Simulation summary

orthorhombic LiGeTaO5 [#62]; mBJ; calculated bandgap: 5.26 eV
monoclinic CoPdSi2 [#4], (100) surface plane, 13.8 Å thick; r²SCAN; work function Φ: 4.71 eV
wurtzite AlAs [#186], (11-20) surface plane, 12.0 Å thick; GGA-PBE; valence band maximum below the vacuum level: 5.38 eV [experiment: AlAs (F-43m): ionisation energy 6 eV]
zinc-blende MgSe [#216], substitutional gold on the magnesium site, sublattice concentration 1/27; GGA-PBE (remark: doubtful: it includes the strain energy of another functional's geometry); energy of substitution: 4.00 eV
h-MgO [P63/mmc], (10-10) surface, 18.3 Å film; HSE; conduction band minimum below the vacuum level: 1.85 eV [experiment: MgO (Fm-3m): electron affinity 1 eV]
monoclinic NaLi5Cl4Br2 [#12]; GGA-PBEsol; mean nearest-neighbour (NN) distance of lithium for a coordination number of 6: 2.628 Å; mean nearest-neighbour (NN) distance of sodium for a coordination number of 6: 2.748 Å
monoclinic W5Mo2 [#12]; vdW-DF-C09; calculated bandgap: 0.00 eV
Sn3GeS4Se4, 2D sheet; PET-MAD-S 1.6 (machine-learned potential) (remark: doubtful: the cell and its end members may not have kept one structure); ΔE_mix vs. isostructural 2D SnSSe and 2D GeSSe: 18.14 meV/atom
galena (PbS) [Fm-3m], (110) surface, 6.3 Å film; GGA-PBE (remark: doubtful: it includes the strain energy of another functional's geometry); specific surface energy: 0.63 J/m²
rhombohedral LiNiOS [#160], (11-20) surface plane, 4.6 Å thick; GGA-PBE; DOS within ~0.2 eV of EF: 0.689 states/eV per atom
cubic TaTi [#221], (110) surface plane, 4.6 Å thick; rev-vdW-DF2; work function Φ: 4.43 eV
tetragonal SnSi2Ge3 [#119], neutral vacancy on the silicon sublattice, biaxial ε∥ = +1% on (001), 54 atoms/cell; GGA-PBEsol; average nearest-neighbor outward relaxation at the defect site: -0.296 Å; maximum host-atom displacement Δr_max: 0.470 Å
rhombohedral PbHgSe2 [#160]; PBEsol+D3; electron effective mass: 0.37 m₀
monoclinic Sn2Si3Ge5 [#8], neutral vacancy on the silicon sublattice (site 1 of 2), 30-atom simulation cell, with respect to the elemental phases; GGA-PBEsol (remark: doubtful); ΔEf: 2.00 eV
trigonal WSSe [#164], 2D sheet, number of layers: 2; PBE+D3(BJ); valence band maximum below the vacuum level: 4.46 eV
SnGeSeTe [Pmc21], sheet, 2 layers; rev-vdW-DF2; calculated bandgap: 0.74 eV
trigonal Ge3Si2C3 [#156], neutral vacancy on the germanium sublattice (site 2 of 3), periodic cell with 32 atoms; GGA-PBE; DOS within ~0.4 eV of EF: 0.143 states/eV per atom
tetragonal PtCuAl4 [#97], (100) surface plane, 12.3 Å thick; GGA-PBE; work function Φ: 4.27 eV
TiPBr [Pmmn], sheet, 1 layer; PBE+D3(BJ) (remark: doubtful); DOS within ~0.2 eV of EF: 0.181 states/eV per atom
CdCr2Se4 spinel; r2SCAN0; net magnetization: 0.86 Bohr magnetons per atom [experiment: saturation moment per atom 0.8443 μB (single crystal, 4.5 K, dc saturation magnetization at 60 kOe)]
rock-salt ScN, (001) surface plane, 13.5 Å thick; GGA-PBE; mean NN distance: 2.216 Å; vertical distance between the film's topmost and bottommost nuclei: 11.20 Å; smallest interatomic separation: 2.184 Å
c-BN, (110) surface plane, 3.8 Å thick; PW91; conduction band minimum below the vacuum level: 5.76 eV [experiment: BN (cubic, F-43m): electron affinity -0.3 eV]
trigonal MgCd3Se2Te2 [#156]; GGA-PBE; c13: 26.41 GPa; c33: 65.38 GPa; c44: 11.80 GPa; ν_VRH: 0.343; longitudinal acoustic velocity (polycrystalline average): 3.386 km s⁻¹; aggregate shear-wave velocity VS: 1.655 km s⁻¹
orthorhombic NaLiH4N2 [#43], (010) surface plane, 6.3 Å thick; GGA-PBE; valence band maximum below the vacuum level: 3.76 eV
BaSr2Zr3O9 [P-3m1]; AM05 (remark: doubtful: it includes the strain energy of another functional's geometry); enthalpy of formation: -3.23 eV per atom
monoclinic Pt3Pd2 [#12], (100) surface plane, 4.0 Å thick; GGA-PBEsol; mean NN distance: 2.654 Å; vertical distance between the film's topmost and bottommost nuclei: 2.964 Å; smallest interatomic separation: 2.638 Å
monoclinic Ta3S2O2 [#6]; rSCAN (remark: doubtful: it includes the strain energy of another functional's geometry); enthalpy of formation: -1.49 eV per atom
orthorhombic WPt [#51]; SevenNet-l3i5 (machine-learned potential); enthalpy of formation: -0.27 eV per atom
C54 TiGe2, (100) surface plane, 6.2 Å thick; DFT-LDA; mean NN distance: 2.518 Å; vertical distance between the film's topmost and bottommost nuclei: 5.000 Å; smallest interatomic separation: 2.482 Å
HfZrN2I2 [R3m]; DFT-LDA; electron effective mass: 0.95 m₀
monoclinic Ti7NbN8 [#12], neutral vacancy on the nitrogen sublattice (site 4 of 4), periodic cell with 32 atoms; GGA-PBEsol; average nearest-neighbor outward relaxation at the defect site: 0.043 Å; maximum host-atom displacement Δr_max: 0.072 Å
Hf3Ge2 [P4/mbm], (100) surface, 3.6 Å film; GGA-PBE; DOS within ~0.2 eV of EF: 1.299 states/eV per atom